At the N12 level, Rb3NiH6 (Fm-3m) shows a Poisson's ratio (Voigt–Reuss–Hill average) of 0.288, a longitudinal sound velocity v_l (polycrystalline) of 3.145 km s⁻¹, a polycrystalline transverse sound velocity of 1.716 km s⁻¹ and a Debye temperature from elastic constants of 225.4 K.
At the LDA level, As2Te3 (C2/m) shows a Poisson's ratio (Voigt–Reuss–Hill average) of 0.282.
According to GGA-PBEsol, Lu2Zr2S7 (Fd-3m) (on the lattice of La2Zr2S7) has a Poisson's ratio (Voigt–Reuss–Hill average) of 0.334, a longitudinal sound velocity v_l (polycrystalline) of 4.401 km s⁻¹, a polycrystalline transverse sound velocity of 2.195 km s⁻¹ and a Debye temperature from elastic constants of 254.0 K.
According to r²SCAN, Ta3Fe (Pm-3n) has a Poisson's ratio (Voigt–Reuss–Hill average) of 0.316, a longitudinal sound velocity v_l (polycrystalline) of 4.805 km s⁻¹, a polycrystalline transverse sound velocity of 2.490 km s⁻¹ and a Debye temperature from elastic constants of 328.5 K.
According to GGA-PBEsol, Y4NO3 (Pm-3m) has a Poisson's ratio (Voigt–Reuss–Hill average) of 0.238, a longitudinal sound velocity v_l (polycrystalline) of 7.008 km s⁻¹, a polycrystalline transverse sound velocity of 4.107 km s⁻¹ and a Debye temperature from elastic constants of 567.5 K.
At the r²SCAN level, ScRu2 (Fd-3m) shows a Poisson's ratio (Voigt–Reuss–Hill average) of 0.407, a longitudinal sound velocity v_l (polycrystalline) of 5.514 km s⁻¹, a polycrystalline transverse sound velocity of 2.185 km s⁻¹ and a Debye temperature from elastic constants of 291.6 K.
At the r²SCAN level, AuBiAs (P2_13) shows a Poisson's ratio (Voigt–Reuss–Hill average) of 0.360, a longitudinal sound velocity v_l (polycrystalline) of 3.276 km s⁻¹, a polycrystalline transverse sound velocity of 1.531 km s⁻¹ and a Debye temperature from elastic constants of 177.7 K.
According to GGA-PBEsol, HfLi4Zn (F-43m) has a Poisson's ratio (Voigt–Reuss–Hill average) of 0.285, a longitudinal sound velocity v_l (polycrystalline) of 3.746 km s⁻¹, a polycrystalline transverse sound velocity of 2.055 km s⁻¹ and a Debye temperature from elastic constants of 273.6 K.
At the optB88-vdW level, cubic Li2S shows a Poisson's ratio (Voigt–Reuss–Hill average) of 0.181, a longitudinal sound velocity v_l (polycrystalline) of 7.265 km s⁻¹, a polycrystalline transverse sound velocity of 4.535 km s⁻¹ and a Debye temperature from elastic constants of 596.9 K.
At the GGA-PBEsol level, Ba2ZrTaO6 (Fm-3m) shows a Poisson's ratio (Voigt–Reuss–Hill average) of 0.277, a longitudinal sound velocity v_l (polycrystalline) of 6.298 km s⁻¹, a polycrystalline transverse sound velocity of 3.498 km s⁻¹ and a Debye temperature from elastic constants of 480.8 K.
At the r²SCAN level, perovskite SrMoO3 (Pm-3m) shows a Poisson's ratio (Voigt–Reuss–Hill average) of 0.304, a longitudinal sound velocity v_l (polycrystalline) of 7.245 km s⁻¹, a polycrystalline transverse sound velocity of 3.845 km s⁻¹ and a Debye temperature from elastic constants of 550.8 K. Measurements on SrMoO3 (Pm-3m) find a Debye temperature of 510 K (polycrystal, 89% dense, from elastic constants, ultrasonic pulse-echo sound speeds).
At the r²SCAN level, K2HfPoO6 (Fm-3m) shows a Poisson's ratio (Voigt–Reuss–Hill average) of 0.221, a longitudinal sound velocity v_l (polycrystalline) of 6.582 km s⁻¹, a polycrystalline transverse sound velocity of 3.938 km s⁻¹ and a Debye temperature from elastic constants of 541.5 K.
According to r²SCAN, HfCu4Zn (F-43m) has a Poisson's ratio (Voigt–Reuss–Hill average) of 0.301, a longitudinal sound velocity v_l (polycrystalline) of 4.930 km s⁻¹, a polycrystalline transverse sound velocity of 2.631 km s⁻¹ and a Debye temperature from elastic constants of 367.6 K.
According to GGA-PBEsol, CsNa2Bi (Fm-3m) (remark: doubtful) has a Poisson's ratio (Voigt–Reuss–Hill average) of 0.284, a polycrystalline transverse sound velocity of 1.324 km s⁻¹ and a Debye temperature from elastic constants of 136.3 K.
According to GGA-PBEsol, Fe2Al3Sn (Fd-3m) has a Poisson's ratio (Voigt–Reuss–Hill average) of 0.349, a longitudinal sound velocity v_l (polycrystalline) of 5.787 km s⁻¹, a polycrystalline transverse sound velocity of 2.787 km s⁻¹ and a Debye temperature from elastic constants of 381.8 K.
At the HSE level, TiRhCoZn (F-43m) shows a Poisson's ratio (Voigt–Reuss–Hill average) of 0.271, a longitudinal sound velocity v_l (polycrystalline) of 6.311 km s⁻¹, a polycrystalline transverse sound velocity of 3.536 km s⁻¹ and a Debye temperature from elastic constants of 499.7 K.